Calculated properties

## Li2NiZrO4 [I-4m2]
r2SCAN results
largest atomic magnetic moment: 1.58 μ_B
spontaneous magnetization: 0.00 T
energy of the lowest non-ferromagnetic order relative to the ferromagnetic state: -133 meV per magnetic atom

## Lu3MgN [Pm-3m]
r2SCAN results
modulus of rigidity (G): 57 GPa
Young modulus: 141 GPa

## RuNbO4 [Pc]
r2SCAN results
energy of the lowest non-ferromagnetic order relative to the ferromagnetic state: -14 meV per magnetic atom

## Cs2(OH)Cl [P2_1/m]
r2SCAN+rVV10 results
crystallographic density Dx: 3.87 g/cm3
energy relative to competing phases: 22 meV/atom
E_coh: 3.40 eV atom⁻¹

## Ca2PdN2 [Immm]
HSEsol results
heat of formation: -0.56 eV atom⁻¹

## BaSb [Immm]
r2SCAN+rVV10 results
average volume per atom: 45.3 Å³/atom

## 3R-ZrCl2 [R3m]
r2SCAN+D3 results
average volume per atom: 21.4 Å³/atom
observed: volume 21.33 Å³/atom (diffraction)

## TlI [F-43m]
r2SCAN+rVV10 results
average volume per atom: 59.1 Å³/atom
observed: TlI (Pm-3m): volume 36.99 Å³/atom (diffraction)

## MnCl [P2_1/m]
r2SCAN+U+rVV10 results
average volume per atom: 22.0 Å³/atom

## RbTaF6 [P6_3/mmc]
HSE06 results
theoretical minimum direct band gap: 8.72 eV

## CsHgBi [Cmcm]
PBE results
net spin moment: 0.00 μ_B/atom

## BeSiAsP [I2_12_12_1]
r2SCAN results
average volume per atom: 17.8 Å³/atom

## CaOsB [P6_3/mmc]
r2SCAN results
theoretical band gap: 0.00 eV

## SmGaSb2 [C222_1]
r2SCAN results
average volume per atom: 26.2 Å³/atom
observed: volume 25.77 Å³/atom (295 K, diffraction)

## CoMn2MoO6 [R3]
HSE06 results
Eg (HSE06): 1.70 eV

## LaReO2N [Pnma]
r2SCAN results
net spin moment: 0.00 μ_B/atom

## CrNbOF5 [P1]
r2SCAN+U results
average volume per atom: 15.3 Å³/atom

## CaSO4 [I4_1/a]
evGW0 from r2SCAN results
minimum direct band gap (evGW0): 10.41 eV

## Na2TiN2 [I-42d]
HSE06 results
theoretical minimum direct band gap: 3.13 eV
crystallographic density Dx: 3.02 g/cm3
energy relative to competing phases: 36 meV/atom

## FeTh2Se5 [C2/c]
r2SCAN results
theoretical minimum direct band gap: 0.92 eV

## RbMg3Co2In6 [P6/mmm]
PBEsol+DMFT at 600 K with a fixed double counting results
magnetic-ion share of the DMFT DOS at the gap edge where that share is smaller (0 if gapless or if a wide band sets the gap): 0.0 %

## C3S2Cl4 [Pc]
r2SCAN+D4 results
net spin moment: 0.00 μ_B/atom

## Y2Pt [Pnma], without spin polarization
r2SCAN results
bulk modulus K: 74 GPa

## ZrOsSi [Ima2]
PBE results
average volume per atom: 16.1 Å³/atom

## BaSrZrTiN4 [P4mm]
AFQMC on the volume (against r2SCAN) results
auxiliary-field quantum Monte Carlo correction to the volume: -0.5 %

## Ni3Si [I4/mmm]
r2SCAN results
mismatch between the occupied Ni d states and those of Pd: 0.31 eV

## Cs2BeF4 [Pnma]
DD-r2SCANH with spin-orbit coupling results
theoretical band gap: 12.38 eV

## Ti2VSi [Fm-3m]
PBE results
crystallographic density Dx: 4.95 g/cm3
energy relative to competing phases: 152 meV/atom
E_coh: 5.49 eV atom⁻¹
electronic DOS g(EF): 1.00 per eV per atom

## GdAu3 [Pmmn]
r2SCAN results
heat of formation: -0.72 eV atom⁻¹

## Ba2SrCa4Hg [P4/mmm]
r2SCAN results
average volume per atom: 45.8 Å³/atom

## YAcO2Cl2 [Pmc21]
HSE06 results
theoretical minimum direct band gap: 6.38 eV

## BeCr3O6 [Pmn2_1]
r2SCAN+U results
net spin moment: 0.80 μ_B/atom